DFT results

We ran r2SCAN on NiPr2Ru in P21/m, monoclinic and found that its rigidity modulus is 20 GPa and its Young modulus is 55 GPa.
When the (102) face of ISeTi in P21/m, monoclinic is calculated with r2SCAN+rVV10, the surface energy per unit area is 0.26 J/m².
We ran r2SCAN on Au4Ga in P21/m, monoclinic and found that its mass per unit volume is 16.39 g/cm^3, its energy relative to competing phases is 43 meV/atom, its cohesive energy is 3.33 eV per atom and its Fermi-level density of states is 0.27 per eV per atom.
When interstitial Cl in ZrGe2 in Cmcm is calculated with r2SCAN (remark: with the framework broken), the Eb of one added Cl atom is -3.77 eV.
When interstitial Li in Cd2Zn2Te3Se in C2 is calculated with r2SCAN, the ΔV on adding one Li atom is 20.1 Å3 and the change in total magnetic moment of the cell on adding one Li atom is 0.00 μ_B.
When Ag2F6Mn in P-3m1, trigonal is calculated with r2SCAN, the net spin moment is 0.00 μ_B/atom.
When Al4KLi3Se6 in C2/m, monoclinic is calculated with r2SCAN+rVV10, the bulk modulus B is 33 GPa.
When CsCu5S3 in Pmma (temperature: 300) is calculated with Boltzmann equation in r2SCAN+rVV10, the average phonon linewidth-to-frequency ratio at 300 K from the Boltzmann transport equation with r2SCAN is 9.84 %.
We ran r2SCAN+rVV10 on the (01-15) face of O6WZn3 in R3, rhombohedral and found that its surface energy per unit area is 1.22 J/m².
We ran HSE06 on LiIn2PSe2 in Cc and found that its heat of formation is -0.74 eV per atom.
When the (001) surface of ZrCu2Si2 in I4/mmm (slab: large) is calculated with r2SCAN, the r2SCAN-calculated chlorine adsorption energy ΔE_Cl is -1.73 eV, the r2SCAN-calculated adsorption energy E_ads for OH is -0.49 eV and the difference in adsorption energy (Cl minus OH) at the r2SCAN level is -1.24 eV.
We ran r2SCAN on CTi2Zn in P63/mmc, hexagonal and found that its bulk modulus B is 133 GPa.
We ran PBEsol on ZnWO4 (zinc tungsten oxide) in P2/c, monoclinic and found that its V/N is 10.9 A^3/atom. Measurements on it find a volume of 11.07 Å³/atom (293 K, diffraction).
When As2FeNaO7 in P21/c, monoclinic is calculated with HSE06, the V/N is 13.0 A^3/atom.
When Sc2TeSe2 in Fddd is calculated with HSE06 with spin-orbit coupling, the SOC-included electronic gap at the HSE06 level is 0.38 eV and the E_inv (HSE06, negative for inverted bands) is 1.08 eV.
When the (0001) face of HfTe2 (hafnium(IV) telluride) in P-3m1, trigonal is calculated with vdW-DF3-opt2, the surface energy per unit area is 0.20 J/m².
We ran r2SCAN on NiRh8 in I4/mmm, tetragonal and found that its net spin moment is 0.00 μ_B/atom.
We ran r2SCAN+rVV10 on Br6CaPb2 in R-3m, rhombohedral and found that its heat of formation is -1.44 eV per atom.
When CuHfKS3 in Cmcm, orthorhombic is calculated with r2SCAN+rVV10, the net spin moment is 0.00 μ_B/atom.
When Cu2InTh2 in Cmmm, orthorhombic is calculated with PBEsol, the V/N is 22.1 A^3/atom.
We ran r2SCAN on primitive tetragonal B4LuRh4 and found that its mass per unit volume is 10.14 g/cm^3, its energy relative to competing phases is 21 meV/atom, its cohesive energy is 6.27 eV per atom and its Fermi-level density of states is 0.44 per eV per atom.
When the (11-28) face of BiSc2Se in P63/mmc, hexagonal is calculated with r2SCAN+rVV10, the work function is 3.55 eV.
We ran r2SCAN on Ba2PtCu in Amm2 and found that its heat of formation is -0.47 eV per atom.
When Pd2ThO4 in I41/a is calculated with r2SCAN, the mass per unit volume is 9.44 g/cm^3, the energy relative to competing phases is 62 meV/atom and the cohesive energy is 5.71 eV per atom.
We ran r2SCAN+U on Ca2Mn3O8 in C2/m, monoclinic and found that its surface oxygen vacancy formation energy is 1.68 eV.
We ran r2SCAN on the (311) face of full-Heusler GeRu2Ti and found that its work function is 3.62 eV.
When Co3NiSi8 in Pm-3m, cubic is calculated with r2SCAN, the bulk modulus B is 195 GPa.
When Al2SeTe2 in Imm2, orthorhombic is calculated with r2SCAN, the r2SCAN electronic dielectric constant is 6.44.
We ran r2SCAN+rVV10 on Bi4GeSe7 in P-3m1, trigonal and found that its V/N is 27.9 A^3/atom.
When Cu2Mo3Se4 in P-1, triclinic is calculated with r2SCAN, the bulk modulus B is 52 GPa.
We ran HSE06 on AgF6LuRb2 in I4/m, tetragonal and found that its computed lowest direct bandgap is 5.19 eV and its computed band gap with SOC is 4.86 eV.
When BiCaZr in P4/nmm, tetragonal is calculated with r2SCAN+rVV10, the r2SCAN full-QHA average linear CTE at 300 K is 11.8 ppm/°C and the fraction of the positive contribution to thermal expansion canceled by modes with negative Grüneisen parameters at 300 K (r2SCAN) is 0.00 %.